cubic SrMgNi4 (#216) | DFT (r2SCAN) | formation enthalpy: 0.0 eV/atom
orthorhombic K3OCl (#62) | r2SCAN+rVV10 | formation enthalpy: -1.6 eV/atom
trigonal barium disilicide (#164) | DFT-PBE | formation enthalpy: -0.4 eV/atom [experimental value: BaSi2 (Pnma): formation enthalpy -140 kJ/mol (powder, Knudsen effusion vapour pressures)]
trigonal TlCu3O2 (#164) | r2SCAN+rVV10 | formation enthalpy: -0.5 eV/atom
tetragonal CaNd8S9F8 (#107) | DFT (r2SCAN) | formation enthalpy: -3.3 eV/atom
monoclinic Hg3Te2IBr (#12) | r2SCAN+rVV10 | formation enthalpy: -0.3 eV/atom
trigonal Rh2In2Pb (#164) | DFT (r2SCAN) | formation enthalpy: -0.3 eV/atom
tetragonal indium oxychloride (#129) | r2SCAN+rVV10 | formation enthalpy: -1.6 eV/atom
tetragonal YPd4Al8 (#139) | DFT (r2SCAN) | formation enthalpy: -0.8 eV/atom
monoclinic Cu2ZnGeO4 (#13) | HSE06+D3 | formation enthalpy: -1.2 eV/atom
hexagonal tungsten diselenide (#190) | optB86b-vdW | formation enthalpy: -0.5 eV/atom [experimental value: WSe2 (P63/mmc): formation enthalpy -185.3 kJ/mol (298 K)]
monoclinic AlWReO8 (#8) | DFT (r2SCAN) | formation enthalpy: -2.3 eV/atom
rock-salt scandium antimonide (#225) | DFT-PBE | formation enthalpy: -0.9 eV/atom [experimental value: formation enthalpy -224 kJ/mol, or -1.161 eV/atom (298 K, direct synthesis calorimetry)]
monoclinic Sm2O2(SO4) (#15) | DFT (r2SCAN) | formation enthalpy: -2.9 eV/atom
rhombohedral Tb2Al3C3H2 (#160) | DFT (r2SCAN) | formation enthalpy: -0.5 eV/atom
trigonal Ti2N2Se (#164) | DFT (r2SCAN) | formation enthalpy: -1.5 eV/atom